## Si4GeSn3 (space group R3m)
GFN1-xTB (tight binding) results
volume: 26 Å³ per atom

## cubic PdS2
PET-OMat-S (machine-learned potential) results
volume: 18 Å³ per atom
experiment: PdS2 (Pbca): volume 18.99 Å³/atom (diffraction)

## In3PAs2 (space group Imm2)
GGA-PBE results
formation energy: -0.3 eV per atom

## Au3Ag5 (space group #6)
SevenNet-0 (machine-learned potential) results
volume: 18 Å³ per atom

## ZrTiSe4 (space group #119), -1.5% uniaxial deformation along [100]
GGA-PBEsol results
density of states within about 0.2 eV of the Fermi level: 0.270 states/eV per atom
energy relative to the unstrained cell: 3.123 meV/atom
uniaxial stress, positive in tension: -2.804 GPa

## AgCu2Ge (space group Pm), -3% uniaxial strain along [010]
GGA-PBE results
volume: 15 Å³ per atom

## Ge3N4 (space group P31c), +1% biaxial strain in the (10-10) plane
r²SCAN results
electron effective mass: 0.25 electron masses

## Li3Mg5 (space group #156)
PET-OMat-S (machine-learned potential) results
volume: 22 Å³ per atom

## LuTaO4 (space group P-4m2)
GW (G0W0@PBE) results
remark: doubtful
calculated band gap: 2.3 eV

## Mg3Zn2S5 (space group #139)
GGA-PBEsol results
formation energy: -1.1 eV per atom

## Hf2ZrTiO8 (space group #25), P = 1.5 GPa
r²SCAN results
volume: 11 Å³ per atom

## CsCu2I3 (space group #63), (010) biaxial strain, ε = +1.5%
r²SCAN results
volume: 37 Å³ per atom
experiment: unstrained CsCu2I3 (Cmcm): volume 35.30 Å³/atom (diffraction)

## AsI3, 2D slab
GGA-PBEsol results
calculated smallest direct gap: 2.282 eV

## Al2O3 (space group Pna21)
r²SCAN results
electron effective mass: 0.39 electron masses

## ZrTaTi2Si4 (space group #69)
GGA-PBEsol results
density: 6.508 g/cm³
mean distance to the nearest neighbour: 2.632 Å

## AuBr (space group P42/ncm), +1.6% biaxial strain in the (001) plane, other dimensions held
PBE0@PBE results
calculated smallest direct gap: 3.235 eV